Simulation summary

| Crystal | Space group | System | Method | Remark | Result | observed |
|---|---|---|---|---|---|---|
| ordered Hf0.25Ti0.75O2 | P2/m, no. 10 | -1.5% biaxial strain in the (001) plane, other dimensions held | GFN1-xTB (tight binding) | - | electron band mass 1.34 mₑ | - |
| VW4Si10 | I4/mmm, no. 139 | +1% biaxial strain in the (100) plane | DFT-PBE | - | atomic volume 13.7 Å^3/atom | - |
| CaZn3O4 | Amm2 | -2% biaxial strain in the (010) plane | MACE-MPA-0+D3(BJ) (machine-learned potential) | - | strain energy Es 6.051 meV atom⁻¹; ⟨σ∥⟩ (tension positive) -3.507 GPa | - |
| Ta2W3C2N3 | P3m1 | - | PET-OMAD-S (machine-learned potential) | - | bulk modulus B0 353 GPa | - |
| TiVO4 | P21/c, no. 14 | +1.5% biaxial strain in the (001) plane, other dimensions held | DFT-r2SCAN | doubtful | density of states N(E) averaged over approximately EF ± 0.4 eV 0.342 states/eV per atom; DOS spin polarization near EF 97.98 % | - |
| MgNiCr4O8 | F-43m, no. 216 | +1.2% biaxial strain in the (111) plane | rigid-ion Morse (force field) | - | atomic volume 10.7 Å^3/atom | - |
| TiSnSe4 | - | 2D form, -0.75% biaxial strain in its plane | DFT-PBE | - | density of states N(E) averaged over approximately EF ± 0.2 eV 0.197 states/eV per atom | - |
| X1-Lu2SiO5 | - | -1.5% biaxial strain in the (001) plane | PET-OMat-S (machine-learned potential) | - | strain energy Es 5.787 meV atom⁻¹; ⟨σ∥⟩ (tension positive) -4.968 GPa | - |
| Bi2Te3 | R-3m, no. 166 | - | HSE06@PBE | - | calculated band gap 0.54 eV | band gap 0.13 eV (rhombohedral tetradymite, earlier experiments) |
| ordered Hf0.5Zr0.5S2 | - | 2D form, +3% uniaxial strain in its plane, at right angles to a shortest lattice vector | GLLB-SC | - | calculated band gap 2.43 eV | - |
| ordered W0.5Mo0.5N | P-3m1, no. 164 | - | PET-OMat-S (machine-learned potential) | - | atomic volume 10.1 Å^3/atom | - |
| AuNiO2 | P63/mmc, no. 194 | - | DFT-PBE | - | density of states N(E) averaged over approximately EF ± 0.2 eV 0.490 states/eV per atom; DOS spin polarization near EF 74.49 %; maximum site-projected spin moment 0.805 Bohr magnetons | - |
| NaLuO2 | I41/amd, no. 141 | - | RPBE | - | lowest optical phonon frequency at Γ (imaginary shown as negative) -65.04 1/cm | - |
| Pd2Au7Sn3 | P3m1 | - | PET-OMat-S (machine-learned potential) | - | lowest optical phonon frequency at Γ (imaginary shown as negative) 15.75 1/cm | - |
| ErNbS4 | I-4m2, no. 119 | - | DFT-PBEsol | - | unit cell dimension a 4.984 Å; c lattice constant 10.95 Å; density ρ 4.744 g/cc; mean nearest-neighbour distance 2.448 Å | - |
| MgI2 | R-3m, no. 166 | - | r²SCAN+rVV10 | - | calculated band gap 3.76 eV | - |